Simulation summary

In experiments on Ca2SiO4 (P21/c), the volume is 12.24 Å³/atom (diffraction). According to DFT-r2SCAN, Ca₂SiO₄ (Fddd, no. 70) has an atomic volume of 13.1 Å3/atom.
At the PBE0 level, GaBiS₃ (P2₁/m, no. 11) shows a theoretical VBM–CBM gap of 2.47 eV.
At the HISS level, LaCo₂Ge₂ (I4/mmm, no. 139) (on the lattice of LaAu2Ge2) shows a density of states N(E) averaged over approximately EF ± 0.2 eV of 0.337 states/eV per atom, a spin polarization near the Fermi level of 2.44 % and a largest on-site spin moment of 1.893 μ_B.
According to AM05, Hf₄SnPN₂ (P-6m2, no. 187) has an atomic volume of 15.2 Å3/atom.
According to DFT-r2SCAN, Ge₂BiSbS₅ (Cm, no. 8) has a theoretical VBM–CBM gap of 0.50 eV.
At the GFN1-xTB (tight binding) level, Zr₂S (P6₃/mmc, no. 194) (remark: without LO-TO splitting) shows an ω_max(Γ) of 157 cm-1.
Experimentally, MnPd (CuAuI type, P4/mmm) has an ordered moment of 4.4 μB (for Mn, 298 K, neutron diffraction). According to WC, L10 MnPd has a density of states N(E) averaged over approximately EF ± 0.4 eV of 0.464 states/eV per atom and a largest on-site spin moment of 3.653 μ_B.
According to DFT-PBEsol, Fr4Br3I (Cmmm) has an atomic volume of 51.7 Å3/atom.
At the PET-OMat-S (machine-learned potential) level, VInF₃ (Pm-3m, no. 221) (-3% biaxial strain in the (111) plane, other dimensions held) shows a highest Gamma-point phonon wavenumber of the calculated cell of 517.8 cm-1, a strain energy of 14.01 meV/atom and an average in-plane stress (tensile positive) of -5.149 GPa.
According to DFT-PBEsol, TiTa₂V₃N₆ (P3m1, no. 156) has an elastic stiffness coefficient c33 of 875.0 GPa, an elastic stiffness coefficient c44 of 226.1 GPa, a Hill-averaged Poisson ratio of 0.214, an isotropic aggregate VP of 8.282 km s⁻¹, a transverse wave speed cT in a polycrystalline solid of 4.997 km s⁻¹ and an elastic Debye temperature θD of 780.6 K.
At the DFT-r2SCAN level, Rb₂LiAsF₆ (Fm-3m, no. 225) shows a density of 4.177 g/cm3, a mean nearest-neighbour distance of 2.248 Å, a lattice constant a of 8.355 Å and an average distance from the Li site to its 6 nearest neighbors of 2.111 Å.
At the HISS level, Ge₅Si (I-4m2, no. 119) shows a theoretical Eg^dir of 1.304 eV.